Calculated properties

| Formula | Symmetry | System | Theory | Remark | Result | experiment |
|---|---|---|---|---|---|---|
| In4AuIrCaSr | P1 | biaxially strained by -1% in the (001) plane | r2SCAN meta-GGA | - | density of states within about 0.4 eV of the Fermi level 0.430 states/eV per atom; energy relative to the unstrained cell 1.385 meV/atom; mean in-plane stress, positive in tension -0.927 GPa | - |
| Al3Ni2Ce | P6/mmm | - | HSE06 hybrid DFT | - | computed band gap 0.00 eV | band gap = 0 eV (metallic, no gap) |
| ZrZnO3 | Pnma | - | DFT (PBEsol) | - | computed band gap 3.13 eV | - |
| Ag2Pd5Mg | I4/mmm | - | PET-MAD-S 1.6 (machine-learned potential) | - | formation energy -0.26 eV per atom | - |
| C9H3Cl2NO2S | C2/c | at 4.5 GPa | HSE06+D3 | - | longest distance from C to its first shell of neighbours 1.411 Å; change in volume -19.24 % | - |
| purple gold (Al2Au) | - | applied [001]–[110] shear of +4.5% | MACE-MPA-0 (machine-learned potential) | - | energy relative to the unstrained cell 6.760 meV/atom; shear stress 2.565 GPa | - |
| BaSBr | Immm | - | PET-OMAD-S (machine-learned potential) | - | formation energy -1.90 eV per atom | - |
| CoVGe | Pnma | biaxially strained by +1% in the (100) plane | r2SCAN meta-GGA | - | longest distance from Ge to its first shell of neighbours 2.610 Å; strain normal to the (100) plane -0.929 % | - |
| Tl2LiMnH6 | P-3m1 | - | DFT (PBEsol) | - | elastic constant C13 11.74 GPa; elastic constant C33 67.41 GPa; elastic constant C44 6.43 GPa; largest spin moment on one atom 2.054 μB; magnetocrystalline anisotropy (positive for an easy axis) 0.016 meV/atom; magnetocrystalline anisotropy per volume (positive for an easy axis) 0.226 MJ/m³ | - |
| SnB2Te4 | I422 | - | DFT (PBEsol) | doubtful | electron effective mass 0.34 electron masses | - |
| PtMgF6 | P-31c | - | HSE06 hybrid DFT | - | computed smallest direct gap 4.618 eV | - |
| HgMn8Ta3 | P3m1 | - | MACE-MPA-0 (machine-learned potential) | - | formation energy -0.10 eV per atom | - |